Calculated properties

PBEsol predicts that cubic PtPbSi (space group F-43m) (remark: without LO-TO splitting) has a highest-frequency Γ mode without LO–TO splitting of 176 cm-1.

PBEsol+D3(BJ) predicts that Ga2AlAs3 (space group P3m1) has an elastic stiffness constant C<sub>33</sub> of 147.3 GPa and an elastic stiffness constant C<sub>44</sub> of 37.07 GPa.

PET-OMat-S (machine-learned potential) gives tetragonal Cu<sub>2</sub>HgSiSe<sub>4</sub> (space group I-4) (remark: without LO-TO splitting) a highest-frequency Γ mode without LO–TO splitting of 355 cm-1.

LDA gives Au5HCl4 (space group I4/mmm) a calculated energy band gap of 0.00 eV.

LAK gives willemite-II Si3N4 (space group I-43d) (+3% uniaxial strain along [001]) a calculated minimum direct energy gap of 5.195 eV. Measurements on unstrained Si3N4 (c (cubic), Fd-3m) find a band gap of 4.8 eV.

PBEsol predicts that tetragonal ZrOSe (space group I-4m2) has an enthalpy of formation of -1.67 eV per atom.

PBE+D3(BJ) gives tetragonal Al<sub>3</sub>As<sub>2</sub>Sb (space group I-4m2) a frequency of the lowest Γ-point optical mode (negative values denote imaginary frequencies) of 67.86 cm-1.

SevenNet-0 (machine-learned potential) gives SrAu2Se4 (space group I41/a) an elastic stiffness constant C<sub>44</sub> of 8.55 GPa, a Voigt-Reuss-Hill Poisson ratio ν<sub>VRH</sub> of 0.397, an aggregate compressional wave velocity V<sub>P</sub> of 2.616 km s⁻¹, a S-wave velocity of the polycrystalline material of 1.080 km s⁻¹ and a θ<sub>D</sub> from the mean sound velocity of 120.7 K.

PBE+D3(BJ) gives tetragonal copper indium oxide (space group P4mm) an enthalpy of formation of -0.74 eV per atom.

PBEsol gives cubic Al<sub>3</sub>InP<sub>4</sub> (space group P-43m) (remark: without LO-TO splitting) a highest-frequency Γ mode without LO–TO splitting of 423 cm-1.

SevenNet-0 (machine-learned potential) predicts that monoclinic Ag<sub>11</sub>CuSn<sub>4</sub> (space group Pm) (-1% biaxial strain parallel to (001)) has a mean atomic volume of 19.0 Å³ per atom.

BLYP predicts that cubic perovskite caesium cadmium fluoride has an enthalpy of formation of -2.64 eV per atom.

LDA predicts that monoclinic La<sub>2</sub>ScAlO<sub>6</sub> (space group C2/m) has a calculated energy band gap of 3.96 eV.

PBE gives hexagonal CoPtCu<sub>6</sub> (space group P-6m2) (-1.5% biaxial strain parallel to (0001)) a total magnetic moment per atom of 0.19 μB per atom.

LDA gives a sheet of GeSSe (on the lattice of SnSSe) an E<sub>vac</sub> − E<sub>CBM</sub> of 6.15 eV.

LDA gives tetragonal Mg<sub>3</sub>FeTe<sub>4</sub> (space group P-4m2) a mean atomic volume of 30.2 Å³ per atom.

PBE+U gives orthorhombic Tl<sub>2</sub>ZnFeF<sub>7</sub> (space group Imma) a mean atomic volume of 16.2 Å³ per atom.

SevenNet-l3i5+D3(BJ) (machine-learned potential) gives trigonal HgCd<sub>3</sub>S<sub>2</sub>Se<sub>2</sub> (space group P3m1) (+2% biaxial strain parallel to (0001)) (remark: without LO-TO splitting) a highest-frequency Γ mode without LO–TO splitting of 266 cm-1.

LDA predicts that rhombohedral dibismuth tritelluride (space group R-3m) (+0.75% biaxial strain parallel to (0001)) has a mean atomic volume of 33.4 Å³ per atom. Experiment gives unstrained Bi2Te3 (R-3m) a volume of 33.87 Å³/atom (diffraction).

PBEsol predicts that tetragonal LiMg<sub>6</sub>MnO<sub>8</sub> (space group P4/mmm) (-1% biaxial strain parallel to (100)) has a DOS near E<sub>F</sub> (about ±0.4 eV) of 0.046 states/eV per atom, a largest single-site spin moment (m<sub>max</sub>) of 3.143 Bohr magnetons, an E<sub>strain</sub> of 1.858 meV/atom and a half-trace of the in-plane stress tensor (compression negative) of -3.237 GPa.

LDA gives rhombohedral ZrTi<sub>4</sub>N<sub>5</sub> (space group R-3m) (+0.8% biaxial strain parallel to (0001)) a mean atomic volume of 9.7 Å³ per atom.

PBE+D3(BJ) predicts that monoclinic LiAg<sub>3</sub>Cl<sub>4</sub> (space group C2/m) (remark: doubtful: the differences between the cells may be largely numerical noise or rounding) has an average electron effective mass of 0.31 mₑ.

PBE predicts that an atomically thin sheet of SbGaSe<sub>2</sub>Te has a cell length a of 3.959 angstrom, a unit-cell parameter b of 7.014 angstrom, a nearest-neighbor distance averaged over all atoms of 2.721 angstrom and a vertical height h between the lowest and highest atoms of 6.943 angstrom.

GW (G₀W₀@PBE) gives rhombohedral GaAlAsSb (space group R3m) (+4.5% [1-100]/[11-20] shear strain) (remark: doubtful: the step to a band edge, which was taken from another method's bands, may not hold here) a calculated energy band gap of 0.82 eV.